Computed values

r²SCAN+D3(BJ) predicts that TaWSe3S (Pm) (-0.75% biaxial strain in the (001) plane) has a volume of 20 Å³/atom.

GGA-PBEsol gives rhombohedral LiCaRuGa3 (R3m) (+1.5% (0001) biaxial strain) (remark: without LO-TO splitting) a highest zone-center phonon frequency of 356 cm-1.

mBEEF predicts that tetragonal EuFCl (P4/nmm) has a net magnetic moment of 2.3 μB/atom.

HSE06 hybrid DFT predicts that inverse Heusler Mn2NiGa (F-43m) (remark: doubtful: the cell is unstable against strain in DFT) has a bulk modulus of 118 GPa.

GGA-PBEsol gives monoclinic K2MgGeSeS3 (Cm) a mean electron effective mass of 0.63 m_e.

r²SCAN+D4 gives cubic AlIn3N4 (P-43m) (remark: doubtful) a mean electronic relative permittivity of 6.760 and a long-wavelength refractive index (mean over directions) of 2.600.

r2SCAN meta-GGA predicts that orthorhombic CsKAu2Se2 (Amm2) has a highest zone-centre vibration of the computed cell of 230.2 cm⁻¹.

vdW-DF3-opt1 predicts that wurtzite BP has a volume of 12 Å³/atom. When BP (F-43m) is measured, the volume is 11.68 Å³/atom (diffraction).

r²SCAN+SOC predicts that D019 Fe3Ga (+1.6% axial strain along [0001] at fixed cross-section) has a net magnetic moment of 1.8 μB/atom.

GGA-PBEsol predicts that monoclinic CuAlSeS (Pm) has a shear modulus (Hill average) of 7.04 GPa, a Young's modulus (Hill average) of 18.00 GPa, a highest zone-centre vibration of the computed cell of 478.4 cm⁻¹, an energy of mixing from CuAlSe2 and CuAlS2 in the P42/m structure of 0.489 meV/atom, a Poisson's ratio (Hill average) of 0.279 and a longitudinal speed of sound in a polycrystal of 2.543 km/s.

r2SCAN meta-GGA predicts that La3SbBiAs (C2/c) (at 0.5 GPa) has a longest distance from Bi to its first shell of neighbours of 3.342 Å and a change in volume of -0.862 %.

DFT-LDA predicts that tetragonal CdZnO2 (P-4m2) has a bulk modulus of 138 GPa.

GGA-PBEsol gives Sr2YAgF8 (I4/mmm) a lowest optical phonon at the zone centre (negative if imaginary) of 57.24 cm⁻¹, a mean electronic relative permittivity of 2.516, a long-wavelength refractive index (mean over directions) of 1.586 and a birefringence (extraordinary less ordinary index) of -0.012.

r2SCAN meta-GGA gives hexagonal Pd2Ge (P-62m) (-3% biaxial strain in the (0001) plane, other dimensions held) (remark: without LO-TO splitting) a highest zone-center phonon frequency of 279 cm-1.

PBEsol+D3(BJ) gives trigonal CsRbLiAlH6 (P3m1) a hole mass (harmonic mean over directions) of 0.511 m_e.

r2SCAN meta-GGA predicts that hexagonal IrCu3 (P-6m2) has a phonon-limited resistivity at 300 K of 9 μΩ cm.

r2SCAN meta-GGA predicts that rhombohedral InAl4N2P3 (R3m) (+3% (10-10) biaxial strain) has an energy relative to the unstrained cell of 19.30 meV/atom and a mean in-plane stress, positive in tension of 5.811 GPa.

HSE06 hybrid DFT gives B11 TiCu (-1.2% (100) biaxial strain) a calculated band gap of 0.0 eV.

r²SCAN+D3(BJ) gives hexagonal LaCd5 (P6/mmm) (with the lattice vectors of LaAg5) a density of states within about 0.2 eV of the Fermi level of 0.371 states/eV per atom.

PET-OMat-S (machine-learned potential) predicts that monoclinic GaAl2N2P (Cm) (+2.4% (100) biaxial strain) has a mean lattice thermal conductivity at 300 K of 28.48 W/(m K) and a mean lattice thermal conductivity at 300 K with a single isotope of each element of 29.14 W/(m K).

GGA-PBEsol gives tetragonal Ti2ZnGe (I4/mmm) (remark: without LO-TO splitting) a highest zone-center phonon frequency of 297 cm-1.

PET-MAD-S 1.6 (machine-learned potential) predicts that rhombohedral NaO3At (R3c) has an elastic constant C44 of 24.12 GPa, a highest zone-centre vibration of the computed cell of 620.0 cm⁻¹, a Poisson's ratio (Hill average) of 0.289, a longitudinal speed of sound in a polycrystal of 3.537 km/s, a transverse speed of sound in a polycrystal of 1.925 km/s and an elastic Debye temperature of 256.7 K.

PET-MAD-S 1.6 (machine-learned potential) gives cubic Ga4P3Bi (P-43m) a volume of 23 Å³/atom.

PET-OMAD-S (machine-learned potential) gives beta-CsSiH3 a formation energy of -0.2 eV/atom.